Computed values

When Sr2BiNbO6 (#148) is calculated with MACE-MPA-0 (machine-learned potential), the volume is 15.4 Å³ per atom.
We ran TPSS on InAl2Sb3 (I-4m2) and found that its volume is 31.7 Å³ per atom.
We ran GGA-PBEsol on L10 TaIr (+0.5% [100] uniaxial strain) and found that its volume is 15.7 Å³ per atom. When unstrained TaIr (Pmma) is measured, the volume is 15.47 Å³/atom (diffraction).
When BaHfV2O8 (#164) is calculated with HSE06 hybrid DFT, the volume is 16.6 Å³ per atom.
We ran SevenNet-0 (machine-learned potential) on Fe4Ir (#87) (+1% [110] uniaxial strain) and found that its volume is 11.9 Å³ per atom.
When MnPd2Sn (#225) is calculated with optPBE-vdW, the volume is 16.7 Å³ per atom. In the lab, it shows a volume of 16.25 Å³/atom (diffraction).
We ran vdW-DF3-opt2 on Cs2H2FCl3 (#42) and found that its volume is 26.9 Å³ per atom.
When NbZrCN (#25) is calculated with HSE06 hybrid DFT, the volume is 11.4 Å³ per atom.
When In3Ga2P3As2 (Imm2) (-1% biaxial strain in the (001) plane) is calculated with r2SCAN meta-GGA, the volume is 24.2 Å³ per atom.
When Gd2S3-type Sc2O3 is calculated with MACE-MPA-0 (machine-learned potential), the volume is 10.7 Å³ per atom. When Sc2O3 (Ia-3) is measured, the volume is 11.92 Å³/atom (diffraction).
We ran r2SCAN+D3(BJ) on HfMo3S6Te2 (P3m1) and found that its volume is 20.5 Å³ per atom.
When AgAl4 (#139) is calculated with HISS, the volume is 16.4 Å³ per atom.
We ran r2SCAN meta-GGA on Y4RuNi (#97) and found that its volume is 24.1 Å³ per atom.
When Ca2HfZrSbP3 (#6) (under 4 GPa pressure) is calculated with HSE06 hybrid DFT, the volume is 21.7 Å³ per atom.
We ran r2SCAN+SOC on Ta3Nb3As3Sb2P (#5) ((001) plane strained biaxially by -2.25%) and found that its volume is 17.8 Å³ per atom.
We ran vdW-DF3-opt1 on LaCu4In (#216) and found that its volume is 16.3 Å³ per atom.